rhombohedral Na₂Li₂SrP₂ in R3̄m / SG4 / modulus of rigidity (Hill average): 29.48 GPa / E_VRH: 69.84 GPa / stiffness matrix element C11: 87.12 GPa / stiffness matrix element C12: 17.69 GPa / stiffness matrix element C13: 17.68 GPa
Ga3Al2P2Sb3 in R3m, on the lattice of Ga3Al2As2Sb3 / HSE / calculated electronic band gap: 0.66 eV
orthorhombic VPd₃ in Fmmm / HSE03 (remark: doubtful) / V/N: 15.0 Å3/atom [experimental value: VPd3 (I4/mmm): volume = 14.34 Å³/atom (diffraction)]
Nb4S7Se in Cm / r2SCAN+D3(BJ) / ρ: 4.684 g/cc / mean nearest-neighbor separation: 2.477 Å / length of lattice vector a: 25.24 Å / b: 3.350 Å / c-axis length: 5.808 Å / lattice angle β of the conventional cell: 103.0 deg
orthorhombic Sc₂ZrMg in Pmm2 / GGA-PBEsol / V/N: 22.7 Å3/atom
tetragonal ordered Sr₀.₅Ca₀.₅RhGe in P4mm / GGA-PBEsol / formation energy per atom: -0.75 eV/atom
monoclinic CsVBr₆ in C2/m / GGA-PBEsol (remark: without LO-TO splitting) / top zone-centre optical mode: 217 1/cm
LiPbTeF in P4/nmm, at 6 GPa / HSE12s / calculated minimum direct energy gap: 1.529 eV
hexagonal SrPdP in P6₃/mmc / HSE / DOS near E_F (about ±0.2 eV): 0.259 states/eV per atom
InGaPAs in Pmc21 / r²SCAN / formation energy per atom: -0.42 eV/atom
orthorhombic Ca₃Mn₂O₅ in Immm / MACE-MPA-0 (machine-learned potential) / V/N: 13.4 Å3/atom
cubic HfNiPb in F4̄3m / rSCAN / harmonic mean of the directional hole effective masses: 0.427 mₑ